Computed values

Ag₄Cd₂Ge₂SeSTe₆ (Pm) | HSE12 | theoretical band gap: 0.73 eV
Mg₂PdSn₂, thin (101)-oriented layer, about 9 Å thick (on the ordered crystal's own axes) | optB88-vdW | theoretical band gap: 0.00 eV
Sr3MgAg8 (Cm) | optB88-vdW | density of states within about 0.4 eV of the Fermi level: 0.504 states/eV per atom
HfO2 (P42/nmc), (101) surface, 8.8 Å film | DFT-HSE06 | ionization potential: 7.74 eV
Ta₂NiGe (P2₁/m) | DFT-PBEsol | volume: 15.1 Å³/atom
magnesium iodide (R3̄m), 2D slab, 3 layers | r²SCAN+rVV10 | theoretical band gap: 4.10 eV
(0 0 1)-oriented Ag₈In₂Sn surface (C2/m), 12.7 Å film | DFT-HSE06 | work function: 4.17 eV
Ca2NiWO6 (P21/c) | LDA+U | largest spin moment on one atom: 1.732 μB [measured: ordered moment = 1.94 μB (for Ni, 10 K, neutron powder diffraction)]
ordered W₀.₄Mo₀.₆Se₂, 2D slab | TASK | electron affinity: 3.70 eV
GdOs2 (P63/mmc), (10-10) surface, 13.7 Å film | DFT-PBEsol | surface energy: 2.24 J/m2
ordered AlP₀.₈₇₅As₀.₁₂₅ (Amm2), Al-site Pb (Pb_{Al}) (site 6 of 6), 1 in 16 | DFT-HSE06 (remark: doubtful: it includes the strain energy of another functional's geometry) | substitution energy: 2.79 eV
(112̄0)-oriented Al₅PAsSb₃ surface (R3m), 8.4 Å film | DFT-HSE06 | electron affinity: 4.03 eV
NbMo₃Cu₂Al₆ (P3m1) | PET-OMat-S (machine-learned potential) | formation energy: -0.22 eV/atom
YV₆Sn₆ (P6/mmm), Sn-site Sb (Sb_{Sn}) (6-fold site), 1 in 18 | DFT-HSE06 | density of states within about 0.4 eV of the Fermi level: 0.379 states/eV per atom
Mg2Sc6N (Fm-3m) | MACE-MPA-0 (machine-learned potential) | formation energy: -0.44 eV/atom
KH2MnPO5 (Pmn21), (100) surface, 8.5 Å film | DFT-r2SCAN (remark: not the ground state) | ionization potential: 4.81 eV
RbAg2AuSe2 (C2/m) | DFT-HSE06 | volume: 33.0 Å³/atom
SrMnNiGe₂ (I4̄m2), neutral vacancy on the Ni sublattice (V_{Ni}), 25-atom cell | PBEsol+DMFT | largest lasting moment of a d shell in the paramagnet: 2.994 μB | largest instantaneous moment of a d shell: 3.281 μB
chalcopyrite CuBSe2 (I-42d), Pd substituting for Cu, 6.25% Pd | DD-RSH-CAM (remark: doubtful) | theoretical widest gap near the Fermi level: 1.576 eV
MnPtSe2S2 (P2/m) | DFT-HSE06 (remark: not the ground state) | magnetic moment: 0.50 μB/atom
NbCoNiAl (F-43m), (110) surface, 4.2 Å film | DFT-PBEsol | surface energy: 2.13 J/m2
(112̄0)-oriented silver indium selenide surface (P3m1), 8.6 Å film | DFT-r2SCAN | surface energy: 0.17 J/m2
(1 0 0)-oriented DyCuOSe surface (P4/nmm), 3.8 Å film | DFT-PBEsol (remark: not the ground state) | work function: 4.56 eV
CaBiO₃ (R3), Bi-site Te (Te_{Bi}) (site 1 of 2), 1 in 6 | r²SCAN+D3(BJ)-ATM | net spin moment of the cell: 1 μB | largest spin moment on one atom: 0.175 μB